DFT results

According to PET-OMat-S (machine-learned potential), tetragonal thallium antimony telluride (TlSbTe2) (P4/mmm, tetragonal) has a ΔHf of 0.05 eV atom⁻¹.
According to HSE06 hybrid DFT, perite (PbBiO2Cl) has a calculated energy gap of 3.10 eV. Measurements on it find an optical gap of 2.45 eV (at an unstated temperature, by diffuse reflectance, on a powder).
According to vdW-DF-C09, tetragonal Ca2Fe2OS2F2 (I4/mmm, tetragonal) (on the lattice of Sr2Fe2OS2F2) has a net magnetization of 0.84 μB per atom.
At the DFT-LDA level, rhombohedral gallium aluminum antimonide (GaAlSb2) (R3m, rhombohedral) (-2% biaxial strain in the (0001) plane) shows a lattice constant a of 4.208 Å, a c-axis lattice parameter of 21.27 Å, a density of 5.197 g/cm^3, a mean NN distance of 2.598 Å, a shortest center-to-vertex distance in the Al coordination polyhedron of 2.601 Å and a longest Al–neighbour distance in the first coordination sphere of 2.638 Å.
At the rev-vdW-DF2 level, InYAl2N4 (P-42m) shows a me* of 0.21 m0.
At the PBE+D3 level, monoclinic BiSb3SeTe5 (Cm, monoclinic) (-3% biaxial strain in the (100) plane) shows a strain energy per atom of 13.83 meV atom⁻¹ and a mean in-plane stress σ∥ (positive = tensile) of -2.324 GPa.
According to EAM (force field), trigonal Co-Ni-Cu compound Co3Ni4Cu3 (P3m1, trigonal) (+2% biaxial strain in the (0001) plane, other dimensions held) has a strain energy per atom of 10.18 meV atom⁻¹ and a mean in-plane stress σ∥ (positive = tensile) of 6.786 GPa.
At the DFT (PBEsol) level, monoclinic thorium manganese nitride (Th2MnN3) (C2/m, monoclinic) shows an atomic volume of 13.9 Å³/atom.
According to HSE06@PBE, orthorhombic HZO (HfZrO4) (Pmmn, orthorhombic) (-0.8% biaxial strain in the (001) plane) has a calculated smallest direct gap of 6.301 eV.
At the PBEsol+D3(BJ) level, B4N3P (P-6m2) shows a ΔHf of -0.26 eV atom⁻¹.
According to DFT (PBEsol), hexagonal Y-Ga compound YGa2 (P6/mmm, hexagonal) has a density of electronic states g(E) within roughly 0.2 eV on either side of the Fermi level of 0.414 states/eV per atom, a Fermi-surface average of vF of 6.379 10⁵ m/s and a melting point of 1552 K. When it is measured, the melting point is 1623 K (congruent melting).
According to MACE-MPA-0 (machine-learned potential), cubic silver indium iron oxide (AgInFe4O8) (F-43m, cubic) (remark: not the ground state; without LO-TO splitting) has a maximum zone-center phonon frequency (no LO-TO splitting) of 578 cm⁻¹.